| Crystal | Symmetry | Case | observed | Functional | Remark | Result |
|---|---|---|---|---|---|---|
| La3YLu2O9 | P3m1 | - | - | HSE | - | a 3.773 angstrom; c-axis length 17.87 angstrom; ρ 7.534 g/cc; mean nearest-neighbour (NN) spacing 2.321 angstrom |
| intermetallic ZrRuMnAl | F-43m | - | - | GGA-PBEsol | - | c12 134.1 GPa; c44 96.76 GPa; maximum atom-resolved spin moment 1.960 Bohr magnetons; Poisson's ratio (Voigt–Reuss–Hill average) 0.300; v_L (polycrystal) 6.046 km/s; polycrystalline shear wave velocity 3.229 km/s |
| intermetallic Ta2Ir | I4/mmm | -1% [001] uniaxial strain | - | GGA-PBEsol | - | calculated band-gap energy 0.00 eV |
| intermetallic Rh3Ni3Cu2Al8 | P4/mmm | - | - | HSE | - | bulk modulus K 172 GPa |
| Fe2AlB2 | Cmmm | +2.4% biaxial strain in the (001) plane, other dimensions held | - | CHGNet 0.3.0 (machine-learned potential) | - | strain energy 11.59 meV per atom; mean in-plane normal stress in the tension-positive convention 8.214 GPa |
| α-Y2Si2O7 | - | +0.5% [001] uniaxial strain | unstrained Y2Si2O7 (P-1): volume = 11.89 Å³/atom (diffraction) | PET-OMAD-S (machine-learned potential) | - | atomic volume 11.9 A^3/atom |
| cesium tungsten oxide Cs4WO5 | I4 | - | - | r²SCAN | - | atomic volume 23.4 A^3/atom |
| intermetallic Ta5WTi4 | P4/mmm | at 3 gigapascals | - | GGA-PBEsol | - | DOS within ~0.2 eV of E_F 1.703 states/eV per atom |
| intermetallic Co3PtNi2 | P3m1 | - | - | EAM (force field) | - | frequency of the lowest Γ-point optical mode (negative values denote imaginary frequencies) 50.28 cm-1 |
| ordered In0.5Ga2.5BN4 | R3m | - | - | PET-OMat-S (machine-learned potential) | without LO-TO splitting | top zone-centre optical mode 1120 cm-1 |
| D03 Fe3Si | - | -1.5% [111] uniaxial strain | unstrained Fe3Si (BiF3 type (D03), Fm-3m): a = 5.655 Å; unstrained Fe3Si (Fm-3m): density = 7.191 g/cm³ (single crystal, 293 K) | GGA-PBEsol | - | a 5.513 angstrom; ρ 7.758 g/cc; mean nearest-neighbour (NN) spacing 2.357 angstrom; shortest bond length from Si to its first coordination sphere 2.355 angstrom; largest Si–ligand distance in the first coordination shell 2.398 angstrom; average strain perpendicular to the loading direction 0.314 % |
| gallium niobium oxide GaNbO4 | Pnc2 | - | - | PET-OMat-S (machine-learned potential) | - | modulus of rigidity (Hill average) 60.92 GPa; Young's modulus E in the Hill approximation 163.4 GPa; Poisson's ratio (Voigt–Reuss–Hill average) 0.341; v_L (polycrystal) 6.701 km/s; polycrystalline shear wave velocity 3.292 km/s; elastic Debye temperature θ_D 492.6 K |